tetragonal Mo5Si3 (I4/mcm) was studied in DFT (r2SCAN), where its single-crystal elastic constant C11 equals 459 GPa, its single-crystal elastic constant C12 equals 182 GPa, its single-crystal elastic constant C13 equals 152 GPa, its single-crystal elastic constant C33 equals 423 GPa, its single-crystal elastic constant C44 equals 114 GPa and its single-crystal elastic constant C66 equals 147 GPa. In experiments on Mo5Si3 (I4/mcm), the C11 is 446 GPa (single crystal), the C12 is 174 GPa (single crystal), the C13 is 140 GPa (single crystal), the C33 is 390 GPa (single crystal), the C44 is 110 GPa (single crystal) and the C66 is 140 GPa (single crystal).
Within DFT (r2SCAN), orthorhombic Al4Ni2ScZr (Amm2, #38) is found to have a single-crystal elastic constant C44 of 78.6 GPa, a single-crystal elastic constant C55 of 86.8 GPa and a single-crystal elastic constant C66 of 131 GPa.
Within r2SCAN+rVV10, orthorhombic Fr2S2Zn (Ibam, #72) is found to have a single-crystal elastic constant C11 of 33.3 GPa, a single-crystal elastic constant C12 of 16.9 GPa, a single-crystal elastic constant C13 of 15.2 GPa, a single-crystal elastic constant C22 of 43.4 GPa, a single-crystal elastic constant C23 of 11.8 GPa and a single-crystal elastic constant C33 of 66.0 GPa.
orthorhombic Au2HfPd3 (Cmmm, #65) was studied in DFT (r2SCAN), where its single-crystal elastic constant C44 equals 80.0 GPa, its single-crystal elastic constant C55 equals 92.0 GPa and its single-crystal elastic constant C66 equals 71.2 GPa.
V2GaC (R3m) was studied in DFT (r2SCAN), where its single-crystal elastic constant C11 equals 360 GPa, its single-crystal elastic constant C12 equals 82.2 GPa, its single-crystal elastic constant C13 equals 118 GPa, its single-crystal elastic constant C33 equals 346 GPa, its single-crystal elastic constant C44 equals 143 GPa and its single-crystal elastic constant C14 equals -19.3 GPa.
Within r2SCAN+rVV10, monoclinic C4H4CdCl2N6 (C2/c, #15) is found to have a single-crystal elastic constant C46 of 2.6 GPa.
rhombohedral AsNiO2 (R-3m, #166) was studied in r2SCAN+U, where its single-crystal elastic constant C11 equals 182 GPa, its single-crystal elastic constant C12 equals 96.5 GPa, its single-crystal elastic constant C13 equals 97.9 GPa, its single-crystal elastic constant C33 equals 485 GPa, its single-crystal elastic constant C44 equals 75.6 GPa and its single-crystal elastic constant C14 equals -8.2 GPa.
monoclinic Ba2In3Mg (Cm, #8) was studied in DFT (r2SCAN), where its single-crystal elastic constant C44 equals 26.8 GPa, its single-crystal elastic constant C55 equals 15.2 GPa, its single-crystal elastic constant C66 equals 23.4 GPa, its single-crystal elastic constant C15 equals -4.9 GPa, its single-crystal elastic constant C25 equals 3.2 GPa and its single-crystal elastic constant C35 equals -3.4 GPa.
Within DFT (r2SCAN), Hf3Ni (Pm-3n) (remark: elastically unstable) is found to have a single-crystal elastic constant C11 of 191 GPa, a single-crystal elastic constant C12 of 94.2 GPa and a single-crystal elastic constant C44 of -9.6 GPa.
Within DFT (r2SCAN), Ti2Pd3Au (P4mm) is found to have a single-crystal elastic constant C11 of 213 GPa, a single-crystal elastic constant C12 of 179 GPa, a single-crystal elastic constant C13 of 139 GPa, a single-crystal elastic constant C33 of 269 GPa, a single-crystal elastic constant C44 of 73.5 GPa and a single-crystal elastic constant C66 of 111 GPa.
Within DFT (r2SCAN), orthorhombic CaInNSr (Cmcm, #63) is found to have a single-crystal elastic constant C11 of 89.6 GPa, a single-crystal elastic constant C12 of 20.5 GPa, a single-crystal elastic constant C13 of 23.8 GPa, a single-crystal elastic constant C22 of 54.2 GPa, a single-crystal elastic constant C23 of 33.4 GPa and a single-crystal elastic constant C33 of 100 GPa.
Within DFT (r2SCAN), LaPd2Ge2 (I4/mmm) is found to have a single-crystal elastic constant C11 of 176 GPa, a single-crystal elastic constant C12 of 64.7 GPa, a single-crystal elastic constant C13 of 94.3 GPa, a single-crystal elastic constant C33 of 166 GPa, a single-crystal elastic constant C44 of 49.9 GPa and a single-crystal elastic constant C66 of 31.6 GPa.